{"formula": "OsBe4Si", "sg": "F-43m, #216", "case": "temperature: 300", "xc": "Boltzmann equation in PET-MAD, on a structure that the potential relaxed and DFT didn't", "directionally averaged lattice contribution to the thermal conductivity at 300 K (MLFF + BTE) [W m-1 K-1]": 17.27, "BTE-calculated κ_latt in the direction of easiest heat flow at 300 K (ML interatomic potential) [W m-1 K-1]": 17.27, "min. principal κL (300 K, BTE, MLIP) [W m-1 K-1]": 17.27, "κL anisotropy (max/min) at 300 K from the phonon BTE with an ML potential": 1.00, "isotopically pure mean κL at 300 K (MLIP, BTE) [W m-1 K-1]": 17.43, "average fractional linewidth Γ/ω at T = 300 K from the phonon BTE with an ML potential [%]": 1.01}
{"formula": "AlGe8As", "sg": "R3m, #160", "xc": "r2SCAN+rVV10", "magnetic moment per atom [μB per atom]": 0.0}
{"formula": "TiAuTl", "sg": "F-43m, #216", "case": "temperature: 600, bands: hse06, carriers: electrons, doping: 19", "xc": "phonons at Γ and the response to a field (r2SCAN)", "static dielectric constant εs (AMSET input)": 32.4, "effective polar phonon energy [meV]": 24}
{"formula": "NaScS2", "sg": "Fd-3m, #227", "case": "temperature: 300", "xc": "Boltzmann equation in PET-MAD, on a structure that the potential relaxed and DFT didn't", "off-diagonal share of the lattice thermal conductivity at 300 K in an MLIP-based BTE calculation [%]": 8.07, "proportion of heat-carrying phonon scattering due to 4-phonon interactions at 300 K (Peierls-Boltzmann equation, machine-learning force field) [%]": 8.3, "phonon mean-free-path at a normalised accumulated thermal conductivity of 0.5 at 300 K (Peierls–Boltzmann equation, ML interatomic potential) [nm]": 20.1, "lattice contribution to the a-axis thermal conductivity at 300 K (MLFF + BTE) [W m-1 K-1]": 5.31, "bb component of the lattice thermal conductivity tensor at 300 K (BTE with MLIP force constants) [W m-1 K-1]": 5.31, "κL along c at 300 K (MLIP-BTE) [W m-1 K-1]": 5.31}
{"formula": "Ca2Zr2N3", "sg": "R-3m, #166", "xc": "optB86b-vdW", "formation energy from the elements [eV/atom]": -1.5}
{"formula": "Cu37Ga9Si6", "sg": "R3m, #160", "xc": "r²SCAN", "crystallographic density Dx [g/cm³]": 8.27, "signed distance to the hull of all other phases (positive above) [meV atom⁻¹]": 30}
{"formula": "K2NiF4-type Ba2RuO4", "sg": "I4/mmm, #139", "xc": "Meep, on r2SCAN", "WGP ER (λ = 365 nm) [dB]": 8.3, "wire-grid polarizer transmittance at 365 nm [%]": 76}
{"formula": "YMgSeS", "sg": "Cmcm, #63", "xc": "r2SCAN, from the Fermi surface", "mean plasma frequency [eV]": 3.34}
{"formula": "Ta10Co10AlGe9(001)", "sg": "P-4, #81", "case": "nonmagnetic calculation", "xc": "r²SCAN", "specific surface energy [J m⁻²]": 2.8}
{"formula": "LiTl2CrF6(111)", "sg": "Fm-3m, #225", "xc": "r²SCAN", "remark": "may be polar", "specific surface energy [J m⁻²]": 0.5}
{"formula": "Tm5Mg2S8", "sg": "Immm, #71", "xc": "r2SCAN, for the best-conducting or the mean polarisation", "lowest plasmon energy ħω_p (highest-conductivity or averaged polarization) [eV]": 1.90}
{"formula": "CsDySiS4", "sg": "P212121, #19", "expt.": "volume 26.71 Å³/atom (diffraction)", "xc": "r2SCAN+rVV10", "volume per atom [Å3/atom]": 26}